At the MACE-MPA-0 (machine-learned potential) level, RuSrS$_3$ (Pnma) shows a bulk modulus of 75 GPa.

According to PBEsol, MoPt5Cu4 (P4/mmm) has a bulk modulus of 236 GPa.

According to MACE-MPA-0 (machine-learned potential), Pd$_5$Ni$_2$ (C2/m) has a bulk modulus of 162 GPa.

At the PBEsol level, CdNaAsO$_4$ (I$\bar{4}$) shows a bulk modulus of 35 GPa.

According to r2SCAN, Sc4TiCd5 (P4/mmm) has a bulk modulus of 76 GPa.

According to PBEsol, GaIn$_6$Sr$_2$ (P$\bar{3}$m1) has a bulk modulus of 42 GPa.

At the MACE-MPA-0 (machine-learned potential) level, Mg$_3$BeS$_2$Te$_2$ (R3m) shows a bulk modulus of 48 GPa.

According to r2SCAN, W6Cu7 (R-3m) has a bulk modulus of 259 GPa.

According to PET-OMAD-S (machine-learned potential), Ru$_4$Zr$_2$TiGe$_2$Si$_2$ (Immm) has a bulk modulus of 185 GPa.

At the PET-OMAD-S (machine-learned potential) level, Al$_2$Ga$_4$As$_3$Sb$_3$ (P3m1) shows a bulk modulus of 55 GPa.

According to PBEsol, NiPdBa$_2$Sb$_2$ (P$\bar{6}$m2) has a bulk modulus of 57 GPa.

According to PET-OMat-S (machine-learned potential), Bi$_2$CdBa$_2$ (Cmc2$_1$) has a bulk modulus of 25 GPa.

At the MACE-MPA-0 (machine-learned potential) level, W$_5$MoNb (Cm) shows a bulk modulus of 342 GPa.

At the r2SCAN level, HfBa$_2$O$_4$ (I4/mmm) (under 15 GPa pressure) (remark: doubtful: two programs disagree under PBEsol) shows a bulk modulus of 191 GPa.

At the MACE-MPA-0+D3(BJ) (machine-learned potential) level, Ge$_6$H$_{22}$N$_2$O$_6$P$_2$ (P2$_1$/c) shows a bulk modulus of 16 GPa.

At the MACE-MPA-0 (machine-learned potential) level, GaCr$_7$ (I4/mmm) shows a bulk modulus of 191 GPa.

According to PBEsol, Ga$_2$Au$_3$PdCa$_2$ (P3m1) has a bulk modulus of 81 GPa.

According to PET-OMAD-S+D3(BJ) (machine-learned potential), MgLi$_2$I$_4$ (Cmmm) has a bulk modulus of 23 GPa.

At the PBEsol level, Mo$_{13}$W$_2$Ta (P4/mmm) shows a bulk modulus of 283 GPa.

According to optB88-vdW, La$_3$CaSe$_4$ (Cmmm) has a bulk modulus of 66 GPa.

At the PBEsol level, ZnCu7 (Fm-3m) shows a bulk modulus of 157 GPa.

According to MACE-MPA-0 (machine-learned potential), GaTaZrC (P3m1) has a bulk modulus of 149 GPa.

According to PET-OMAD-S (machine-learned potential), Mg$_2$CaS$_3$ (C2/m) has a bulk modulus of 68 GPa.

At the PBEsol level, Ni$_2$RuMgC (P4/mmm) shows a bulk modulus of 211 GPa.

According to SevenNet-0 (machine-learned potential), Hf$_2$CBi (P6$_3$/mmc) has a bulk modulus of 119 GPa.

Experimentally, CuGaS2 (I-42d) has a bulk modulus of 97 GPa. According to PBEsol, chalcopyrite copper thiogallate has a bulk modulus of 87 GPa.

At the PBEsol level, TaAu2 (Immm) shows a bulk modulus of 215 GPa.

According to PET-OMAD-S (machine-learned potential), VTi$_3$C$_2$N$_2$ (R$\bar{3}$m) has a bulk modulus of 274 GPa.

At the PBEsol level, Cu$_3$Ag$_5$ (I4mm) shows a bulk modulus of 133 GPa.

According to MACE-MPA-0 (machine-learned potential), Re13Fe3 (Amm2) has a bulk modulus of 278 GPa.

According to SevenNet-l3i5 (machine-learned potential), Sc3Hf2TaRu6 (Cmmm) has a bulk modulus of 191 GPa.

At the SevenNet-0 (machine-learned potential) level, Cu$_2$Co$_5$V (I4/mmm) shows a bulk modulus of 168 GPa.